Within PBE, barium hexafluorohafnate (Cmme, #67) is found to have a mean atomic volume of 15.4 Å3/atom.
Within r2SCAN, AlMnSi (P4/nmm, #129) is found to have a net magnetic moment μ of 0.00 μ_B/atom.
Within HSE06, rhombohedral yttrium oxide fluoride (R-3m, #166) is found to have a computed minimum vertical gap between the valence and conduction bands of 6.65 eV, a ρ_calc of 5.24 g/cm³ and an energy relative to competing phases of 10 meV/atom. Measurements on it find a band gap of 7.2 eV (powder) and a density of 5.23 g/cm³ (rhombohedral, powder, X-ray density, X-ray diffraction).
Within r2SCAN, ScTlF₆ (R-3, #148) is found to have a computed minimum vertical gap between the valence and conduction bands of 4.85 eV.
Within r2SCAN, Ni₃ZnMg₂O₆ (C2/m, #12) is found to have a ρ_calc of 5.80 g/cm³, an energy relative to competing phases of 27 meV/atom and a cohesive energy of 4.83 eV per atom.
RbICl (P-1, #2) was studied in PBE, where its ρ_calc equals 2.11 g/cm³ and its cohesive energy equals 2.46 eV per atom.
Within r2SCAN, CsMnC₃N₃ (Fm-3m, #225) is found to have a mean atomic volume of 16.7 Å3/atom. Experiment gives it a volume of 18.64 Å³/atom (293 K, diffraction).
Within r2SCAN, Be₃Mg₂YSi₃ (P-6m2, #187) is found to have a computed band-gap energy of 0.00 eV.
AgTlSe (P-62m, #189) was studied in PBE, where its ρ_calc equals 8.62 g/cm³, its energy relative to competing phases equals 68 meV/atom, its cohesive energy equals 2.56 eV per atom and its total DOS at the Fermi energy equals 0.15 per eV per atom. Experiment gives AgTlSe (TiNiSi type, Pnma) a density of 8.93 g/cm³ (X-ray diffraction).
Within r2SCAN+D4 with independent particles and HSE06's gap, at 589 nm, Y₇Te₈I₅ (Cm, #8) (gap: HSE06, wavelength: 589, thickness: 500) is found to have a n at 589 nm of 2.85 and a birefringence Δn at 589 nm of 0.259.
Within r2SCAN+U, Fe₄CoNiO₈ (C2/m, #12) is found to have a mean atomic volume of 10.5 Å3/atom.
Fe₃Sb₄O₆F₆ (R3m, #160) was studied in r2SCAN+U, where its ρ_calc equals 5.04 g/cm³ and its energy relative to competing phases equals 7 meV/atom.
Within r2SCAN, RhLaP (I4₁md, #109) is found to have a formation enthalpy of -1.40 eV per atom.
Within r2SCAN, Zn₂YLiSi₂ (P-3m1, #164) is found to have a formation enthalpy of -0.48 eV per atom.
Within r2SCAN, CaCr3O4 (Pm-3n) is found to have a mean atomic volume of 11.3 Å3/atom.
Within a learned potential, on a structure that the potential relaxed and DFT didn't, RuCoBa₂O₆ (P-3m1, #164) is found to have a mean atomic volume of the structure optimised with a machine-learned potential and not with DFT of 13.60 Å3/atom, a MLIP formation energy (MLIP-relaxed structure, no DFT relaxation) of -2.057 eV per atom and a machine-learned force field energy above the hull of competing phases (MLFF-optimised geometry, not optimised by DFT) of 17 meV/atom.